| crystal | space group | system | method | remark | result | expt. |
|---|---|---|---|---|---|---|
| NaSrInF6 | P312 | at 5 GPa | optB88-vdW | - | volume 14.9 Å^3/atom | - |
| MoCuAl4 | P4/mmm | - | EAM (force field) | doubtful: it relaxed to a cell whose proportions differ from the given one's by over 8% | lowest zone-center optical phonon frequency (negative if imaginary) 76.69 cm^-1 | - |
| intermetallic Ba4Tl3InBi4 | Cm | - | PET-OMat-S (machine-learned potential) | - | K_0 24 GPa | - |
| intermetallic CoNi2Ga3 | P4/mmm | - | LAK | doubtful: it includes the strain energy of another functional's geometry | formation energy from the elements -0.19 eV/atom | - |
| Al5P2As2Sb | Imm2 | - | r2SCAN | - | effective mass of electrons 0.36 m_e | - |
| tetragonal rutile tin dioxide | - | -3.6% biaxial strain parallel to (100), zero out-of-plane strain | r2SCAN | - | theoretical band gap 2.80 eV | unstrained SnO2 (P42/mnm): optical gap = 3.63 eV (powder, diffuse reflectance) |
| CaIn4Sb2 | C2/m | - | HSE12 | - | N(E) within ~0.4 eV of E_F 0.390 states/eV per atom | - |
| epsilon-indium monoselenide | - | uniaxially strained by +2.4% along [0001] | rVV10 | doubtful: differences from other cells or methods may come from unequal k-meshes, smearings or other settings; without LO-TO splitting | highest optical phonon frequency at Γ 212 cm^-1 | unstrained InSe (P-6m2): highest zone-centre phonon = 226 cm⁻¹ (Raman scattering) |
| AlB2N3 | Cm | at 7.5 gigapascals | r²SCAN+rVV10 | without LO-TO splitting | highest optical phonon frequency at Γ 1349 cm^-1 | - |
| indium gallium aluminum antimonide (InGaAl2Sb4) | Pmm2 | - | rev-vdW-DF2 | - | theoretical band gap 0.44 eV | - |
| ordered Sn0.5Ge2.5C | Cmm2 | at 6 gigapascals | PBEsol | - | N(E) within ~0.2 eV of E_F 0.219 states/eV per atom | - |
| Rb2CdF4 | I4/mmm | -0.8% biaxial strain in the (001) plane | HSE06+BSE | - | ground-state direct-exciton binding energy 1.488 eV; spectral position of the lowest-energy bright exciton 5.541 eV; n_BSE(589 nm) 1.558 | - |